DFT results

r²SCAN+rVV10 gives HfTaTiO6 in Imm2 a magnetic moment per atom of 0.11 μB/atom.

DFT-PBEsol gives Cr1 N1 in I4/mmm (uniaxial strain ∥ [001]: +1%) a magnetic moment per atom of 0.00 μB/atom.

DFT-PBEsol predicts that Br2 Cu3 O4 Sr2 in I4/mmm (uniaxial strain ∥ [001]: +0.5%) has a magnetic moment per atom of 0.07 μB/atom.

DFT-PBE gives C3 Cr2 Nb4 in P-3m1 (in the unit cell of Ta<sub>2</sub>Nb<sub>4</sub>C<sub>3</sub>) a magnetic moment per atom of 0.03 μB/atom.

DFT-PBE gives O8 Ti3 V1 in P-4m2 (at 7.5 gigapascals) a magnetic moment per atom of 0.08 μB/atom.

DFT-PBE predicts that TiIn in P-6m2 has a magnetic moment per atom of 0.26 μB/atom.

PW91 gives B2 Co1 Fe1 in I-4m2 (uniaxial strain ∥ [100]: +2%) a magnetic moment per atom of 0.38 μB/atom.

DFT-r2SCAN gives Mn2 Se4 Zn1 in Fd-3m a magnetic moment per atom of 1.14 μB/atom.

PBE+U gives Eu1 Te3 Tl4 in I4/mcm a magnetic moment per atom of 0.00 μB/atom.

DFT-PBE gives α-Fe a magnetic moment per atom of 2.17 μB/atom. In experiments on it, the saturation moment per atom is 2.21 μB (α, bcc).

DFT-r2SCAN predicts that antiperovskite Fe<sub>3</sub>RhN in Pm-3m (under biaxial strain of +0.5% in the (001) plane) has a magnetic moment per atom of 1.92 μB/atom. As measured, unstrained Fe3RhN (Pm-3m) has a net moment of 1.66 μB/atom (from the saturation magnetisation).

PBE+U predicts that Al4 Ga1 Gd1 in P6<sub>3</sub>22 has a magnetic moment per atom of 0.00 μB/atom.

DFT-PBEsol predicts that Ti5VO10 in Amm2 (+3% biaxial strain in the (001) plane) has a magnetic moment per atom of 0.21 μB/atom.

LDA (VWN)+U gives Co1 F4 Ni1 in Cmmm (under biaxial strain of +3.6% in the (001) plane) a magnetic moment per atom of 0.17 μB/atom.

PBE+D3(BJ) gives Re1 S3 Te1 W1 in P3m1 a magnetic moment per atom of 0.04 μB/atom.

DFT-PBEsol gives FeIr in R-3m (-3% biaxial strain in the (0001) plane) a magnetic moment per atom of 0.00 μB/atom.

DFT-PBEsol gives NiAs-type FeTe a magnetic moment per atom of 0.75 μB/atom.

DFT-PBE gives Mn3Fe3GaSi in R3m (+1% uniaxial strain along [0001]) (remark: doubtful) a magnetic moment per atom of 0.51 μB/atom.

DFT-PBE gives MnCdTe2 in R3m (remark: not the ground state) a magnetic moment per atom of 1.25 μB/atom.

revPBE gives Bi2 Co1 Ir1 O6 in P4mm a magnetic moment per atom of 0.33 μB/atom.

DFT-PBE gives Cr1 Mo1 N6 Ti4 in C2/m (uniaxial strain ∥ [100]: +3.6%) a magnetic moment per atom of 0.20 μB/atom.

DFT-PBE predicts that Mn2CrCP in Cmcm has a magnetic moment per atom of 0.97 μB/atom.

PBE+U predicts that Ba3 Fe1 Ge5 O14 in P1 has a magnetic moment per atom of 0.17 μB/atom.

DFT-PBEsol predicts that CoS2 in Pa-3 (at 3 GPa) has a magnetic moment per atom of 0.14 μB/atom. Experimentally, CoS2 (pyrite, Pa-3) at ambient pressure has a saturation moment per atom of 0.3 μB.

DFT-r2SCAN gives B4 Co3 Mn1 O12 in R-3 a magnetic moment per atom of 0.50 μB/atom.

LDA (VWN) gives Heusler Cu<sub>2</sub>CoSn (at 2 gigapascals) a magnetic moment per atom of 0.17 μB/atom.

DFT-PBE predicts that K1 S2 V1 in R3m (in the unit cell of KVSe<sub>2</sub>) has a magnetic moment per atom of 0.50 μB/atom.

DFT-PBEsol predicts that Cu1 O4 Sn3 in P4/mmm (in the unit cell of CdSn<sub>3</sub>O<sub>4</sub>) has a magnetic moment per atom of 0.00 μB/atom.

vdW-DF2 predicts that MnFeCoPd in P4mm has a magnetic moment per atom of 0.00 μB/atom.

DFT (LDA) predicts that Mn1 O6 V2 in C2/m (in the unit cell of CoV<sub>2</sub>O<sub>6</sub>) has a magnetic moment per atom of 0.56 μB/atom.

DFT-PBE gives Co3 Sb3 Ti10 in P-62m a magnetic moment per atom of 0.00 μB/atom.

DFT-HSE06 gives BaMnS3 in P63/mmc (spins ferromagnetic) a magnetic moment per atom of 0.60 μB/atom.